Computed values

K2Te5 (C2/m) | SCAN | computed band gap: 0.26 eV
Re2GaC (P6_3/mmc, hexagonal) | HSE06 | computed band gap: 0.00 eV
BaTiV2O8 (C2/m) | AM05+U | computed band gap: 2.81 eV
Mn2CoGa (P4mm), on the lattice of Mn2CoAl | PBEsol+DMFT | computed band gap: 0.00 eV [experiment: unstrained Mn2CoGa (F-43m): band gap = 0 eV (metallic, no gap)]
BiAlPAs (P-4m2, tetragonal), on the lattice of TlAlPAs | HSE06 | computed band gap: 0.00 eV
MgCdInBi (Pmmm, orthorhombic), -1.6% uniaxial strain along [001] | HSE06 | computed band gap: 0.00 eV
Li2ZnIn2Se4S (Cm, monoclinic) | HSE06 | computed band gap: 2.44 eV
Sc3AgAl2 (P4/mmm, tetragonal) | HISS (remark: doubtful: it relaxed to a cell whose proportions differ from the given one's by over 8%) | computed band gap: 0.00 eV
ordered Ga0.25Al0.75N (C2/m, monoclinic), at 12 GPa | r2SCAN | computed band gap: 4.29 eV [experiment: Ga0.25Al0.75N (alloy, wurtzite, P63mc): band gap = 5.25 eV (film, 300 K, deep-UV photoluminescence)]
B2S3 (Cmc21), +1% uniaxial strain along [100], other dimensions held | HSE12s | computed band gap: 3.20 eV [experiment: unstrained B2S3 (phase not stated): band gap = 3.7 eV]
ordered AlP0.5Sb0.5 (R3m, rhombohedral), at 4 GPa | WC (remark: doubtful: the gap is so narrow that the bands may be crossed or inverted) | computed band gap: 0.14 eV
NaMgBi (F-43m, cubic) | r2SCAN0 | computed band gap: 1.49 eV
MgZrCo (Cmcm, orthorhombic), at 9 GPa | HSE06 | computed band gap: 0.00 eV
Zn2Hg2SeS3 (P1), on the lattice of Zn2Cd2SeS3 | DD-r2SCANH | computed band gap: 1.47 eV
LuCo2Ge2 (I4/mmm, tetragonal) | HSEsol | computed band gap: 0.00 eV
CsRbGeBr4 (I4mm, tetragonal) | HISS | computed band gap: 2.01 eV